First-principles data

formula & space group & system & functional & remark & result & experimental value \\
\hline
monoclinic BiLiNa2O4 & P2/c & - & r²SCAN+rVV10 & - & computed smallest direct gap 1.89 eV & - \\
tetragonal Sb2Te3Zn4 & P-4m2 & - & HSE & - & computed smallest direct gap 1.54 eV; bandgap calculated with spin–orbit coupling (SOC) 1.51 eV & - \\
CaGeO3 & R-3 & - & HSE & - & computed smallest direct gap 6.15 eV & - \\
hexagonal Al4Be3N6 & P63/mmc & - & HSE & - & computed smallest direct gap 5.24 eV; density ρ 3.09 g/cm³; ΔE vs. competing phases 117 meV atom⁻¹ & - \\
orthorhombic CaMgS4Sn & Pnma & - & HSE & - & computed smallest direct gap 3.43 eV & - \\
rhombohedral Ba2NdO6Sb & R-3 & - & HSE & 4f levels left out & computed smallest direct gap 5.81 eV; bandgap calculated with spin–orbit coupling (SOC) 5.73 eV & - \\
Ag3Co3PtO8 & P2/m & no spin & r²SCAN+U+rVV10 & - & computed smallest direct gap 0.97 eV & - \\
Bi2Al4O9 & Pbam & - & HSE & - & computed smallest direct gap 4.19 eV; bandgap calculated with spin–orbit coupling (SOC) 4.02 eV; density ρ 6.21 g/cm³; ΔE vs. competing phases -27 meV atom⁻¹ & density 6.12 g/cm³ \\
orthorhombic ClF35HP7 & Amm2 & - & r²SCAN+rVV10 & - & computed smallest direct gap 6.35 eV & - \\
ZnSnTeO6 & Pbcn & - & HSE & - & computed smallest direct gap 2.35 eV; density ρ 6.66 g/cm³ & - \\
tetragonal AlO6TaTi & P42nm & - & HSE & - & computed smallest direct gap 3.67 eV; bandgap calculated with spin–orbit coupling (SOC) 3.67 eV & - \\
chalcopyrite magnesium silicon arsenide & I-42d & - & r²SCANh & - & computed smallest direct gap 1.95 eV; density ρ 3.61 g/cm³; ΔE vs. competing phases -23 meV atom⁻¹ & optical gap 1.83 eV (at an unstated temperature) \\